Task: estimate the r²SCAN+rVV10 result for CuCoSe2 (P-4m2) (on the lattice of MnCoSe2) (remark: doubtful: it relaxed to a cell whose proportions differ from the given one's by over 8%).
Answer: magnetic moment 0.8 μB per atom

Q: What does AM05 give for AlPb2NbO6 (Amm2) (remark: doubtful: it includes the strain energy of another functional's geometry)?
A: The formation energy is -2.2 eV per atom.

Task: estimate the optPBE-vdW result for monoclinic vanadium gallium oxide (V$_{2}$GaO$_{6}$) (C2/m).
Answer: density of states within about 0.2 eV of the Fermi level 0.411 states/eV per atom, spin polarisation near the Fermi level 91.78 % and largest spin moment on one atom 0.499 μB

Task: estimate the vdW-DF-C09 result for cubic strontium hafnium platinum oxide (Sr$_{2}$HfPtO$_{6}$) (Fm$\bar{3}$m) (under 10 GPa pressure).
Answer: volume 12 Å³ per atom

Task: estimate the MACE-MPA-0 (machine-learned potential) result for tetragonal Ru$_{3}$Mo$_{4}$ intermetallic (I4/mmm) (in the unit cell of W$_{3}$Mo$_{4}$).
Answer: elastic constant C11 130.6 GPa, elastic constant C12 173.2 GPa, elastic constant C13 148.9 GPa, elastic constant C33 163.4 GPa and elastic constant C44 -48.02 GPa

Task: estimate the HSE06+D3 result for orthorhombic CClN (Pmmn).
Answer: lowest optical phonon at the zone centre (negative if imaginary) 59.24 cm⁻¹

Q: What does PBEsol give for tetragonal uranium gold carbide (UAuC$_{2}$) (P4/nmm)?
A: The volume is 14 Å³ per atom.

Q: What does r²SCAN+D3(BJ) give for orthorhombic niobium tungsten molybdenum oxide (Nb$_{2}$WMoO$_{8}$) (Cmmm)?
A: The formation energy is -2.4 eV per atom.

Task: estimate the PBEsol result for rhombohedral F6HgPt (R-3).
Answer: formation energy -1.4 eV per atom

Q: What does PBEsol give for cubic Ga$_{4}$AsBi$_{3}$ (P$\bar{4}$3m)?
A: The Poisson's ratio (Hill average) is 0.289, the longitudinal speed of sound in a polycrystal is 3.331 km/s, the transverse speed of sound in a polycrystal is 1.815 km/s and the elastic Debye temperature is 195.6 K.

Task: estimate the PBEsol+DMFT result for hexagonal Sc$_{3}$RuIr$_{2}$Al$_{3}$ intermetallic (P$\bar{6}$2m).
Answer: largest lasting moment of a d shell in the paramagnet 0.064 μB, largest instantaneous moment of a d shell 1.404 μB and mass enhancement of the quasiparticles 1.017

Q: What does HISS give for tetragonal neptunium telluride (NpTe$_{2}$) (P4/nmm)?
A: The magnetic moment is 1.3 μB per atom.

Task: estimate the PBEsol result for Ba4PBiSe (I4mm).
Answer: electron effective mass 0.09 electron masses

Q: What does r2SCAN give for monoclinic Ag$_{5}$Au$_{3}$ intermetallic (P2/m)?
A: The density of states within about 0.2 eV of the Fermi level is 0.245 states/eV per atom, the shear modulus (Hill average) is 29.34 GPa, the Young's modulus (Hill average) is 81.39 GPa, the Poisson's ratio (Hill average) is 0.387, the longitudinal speed of sound in a polycrystal is 3.433 km/s and the transverse speed of sound in a polycrystal is 1.474 km/s.

Q: What does HSE06 give for hexagonal ZrCuAl intermetallic (P$\bar{6}$2m)?
A: The elastic constant C33 is 184.1 GPa, the elastic constant C44 is 106.9 GPa, the Poisson's ratio (Hill average) is 0.249, the longitudinal speed of sound in a polycrystal is 6.157 km/s, the transverse speed of sound in a polycrystal is 3.557 km/s and the elastic Debye temperature is 460.9 K.

Q: What does PBEsol give for hexagonal MnNi$_{6}$Ga intermetallic (P$\bar{6}$m2)?
A: The density of states within about 0.2 eV of the Fermi level is 1.157 states/eV per atom, the spin polarisation near the Fermi level is -25.45 % and the largest spin moment on one atom is 3.068 μB.

Task: estimate the r²SCAN0 result for rhombohedral Zn$_{5}$BeS$_{4}$Te$_{2}$ (R3).
Answer: theoretical band gap 3.2 eV

Q: What does PBEsol give for rhombohedral Sc$_{4}$HgAs$_{4}$Se (R3m)?
A: The volume is 28 Å³ per atom.

Q: What does r2SCAN give for hexagonal UPdZn intermetallic (P$\bar{6}$2m) (remark: not the ground state; doubtful: it includes the strain energy of another functional's geometry)?
A: The formation energy is -0.3 eV per atom.

Task: estimate the MACE-MPA-0 (machine-learned potential) result for orthorhombic molybdenum boride (Mo$_{3}$B$_{4}$) (Immm).
Answer: shear modulus (Hill average) 205.8 GPa, Young's modulus (Hill average) 516.8 GPa, Poisson's ratio (Hill average) 0.255, longitudinal speed of sound in a polycrystal 8.798 km/s, transverse speed of sound in a polycrystal 5.043 km/s and elastic Debye temperature 781.9 K

Q: What does PBEsol+DMFT give for tetragonal ruthenium germanide (Ru$_{8}$Ge) (I4/mmm)?
A: The theoretical band gap is 0.0 eV.

Task: estimate the PET-OMat-S (machine-learned potential) result for SnCd3Se4 (Pmmm).
Answer: energy relative to the I4/mmm order 1.798 meV/atom

Q: What does LDA give for cubic barium iridium nickel oxide (Ba$_{2}$IrNiO$_{6}$) (Fm$\bar{3}$m)?
A: The magnetic moment is 0.4 μB per atom.

Task: estimate the PET-OMat-S (machine-learned potential) result for tetragonal Co$_{3}$PtNi$_{2}$ intermetallic (I4$_{1}$/amd).
Answer: formation energy 0.0 eV per atom

Task: estimate the optB88-vdW result for tetragonal calcium manganese oxide (CaMnO$_{2}$) (P4/mmm) (in the unit cell of CaFeO$_{2}$).
Answer: density of states within about 0.2 eV of the Fermi level 0.342 states/eV per atom, mean Fermi velocity 2.779 10⁵ m/s, spin polarisation near the Fermi level -44.79 % and largest spin moment on one atom 3.123 μB

Task: estimate the r2SCAN result for tetragonal W$_{2}$LaSiGeC (P4mm) (in the unit cell of LaCr$_{2}$SiGeC).
Answer: theoretical band gap 0.0 eV

Task: estimate the r2SCAN result for orthorhombic La$_{3}$Cu intermetallic (Pnma) (under biaxial strain of -0.75% in the (001) plane).
Answer: longest distance from Cu to its first shell of neighbours 3.040 Å and strain normal to the (001) plane 0.805 %

Task: estimate the PBEsol result for orthorhombic yttrium nickel boride (YNi$_{2}$B$_{2}$) (Fddd).
Answer: volume 12 Å³ per atom

Q: What does rVV10 give for triclinic C$_{12}$H$_{10}$Cl$_{2}$HgN$_{2}$O$_{4}$ (P$\bar{1}$)?
A: The volume is 11 Å³ per atom.
Experimentally, C12H10Cl2HgN2O4 (P-1) has a volume of 11.63 Å³/atom (298 K, diffraction).

Q: What does r2SCAN give for orthorhombic Cd$_{5}$Cu intermetallic (Cmmm)?
A: The formation energy is 0.1 eV per atom.

Task: estimate the r2SCAN result for LaMnRuP2 (I-4m2).
Answer: density of states within about 0.4 eV of the Fermi level 0.654 states/eV per atom

Task: estimate the SevenNet-l3i5+D3(BJ) (machine-learned potential) result for SbIn3Se6 (P21/m).
Answer: formation energy -0.4 eV per atom